DFT results

Pd5Au4Sn (P-4m2) / r²SCAN / calculated band-gap energy: 0.00 eV
Hf7TeO16 (P2_1) / r²SCAN / atomic volume: 11.9 Å^3/atom
CsCl-type TiCo, non-spin-polarized / r²SCAN / mass density: 6.90 g cm⁻³ / E_coh per atom: 4.95 eV atom⁻¹ / density of states at the Fermi energy: 1.413 per eV per atom
Ti4CuC3 (P6_3/mmc) / r²SCAN (remark: the magnetic order is undecided) / magnetization M: 0.06 μB/atom
Bi5GaSi6O21 (P1) / B3LYP / atomic volume: 14.4 Å^3/atom
Bi6Al5IrW6O36 (P321), (01-12) surface plane / r²SCAN / γ_surf: 0.69 J/m²
Lu3Si2 (P4/mbm) / r²SCAN / compression modulus: 86 GPa
Sr5Pb3F (I4/mcm) / r²SCAN / atomic volume: 33.8 Å^3/atom
scandium niobate (P2/c) / HSE06 / calculated band-gap energy: 4.90 eV [measured: band gap = 4.8 eV (monoclinic wolframite-type, powder, UV-vis diffuse reflectance)]
Cr2SnF8 (P-1) / r²SCAN / E_f: -2.90 eV atom⁻¹
HfZr2 (P6/mmm), (10-11) surface plane / r²SCAN / work function φ: 3.85 eV
Y7As3Se6 (C2/m), (100) surface plane / r2SCAN+rVV10 / valence band maximum below the vacuum level: 4.64 eV
W2Si (Fddd), slab: large / r²SCAN / energy of adsorption of H2O (r²SCAN meta-GGA): -1.07 eV / energy of adsorption of NH3 (r²SCAN meta-GGA): -1.58 eV / E_ads(H2O) − E_ads(NH3) (r2SCAN): 0.50 eV
U3Ni3Bi4 (I-43d) / r²SCAN / largest site-resolved magnetic moment: 2.19 μB / volume magnetization μ0M: 0.00 T
Y5SiTe4 (C2/m) / r2SCAN+rVV10 / compression modulus: 65 GPa
RbAlTiO4 (P2_1/m) / r2SCAN+rVV10 / mass density: 4.14 g cm⁻³ / energy above the convex hull of competing phases: 13 meV/atom / E_coh per atom: 6.07 eV atom⁻¹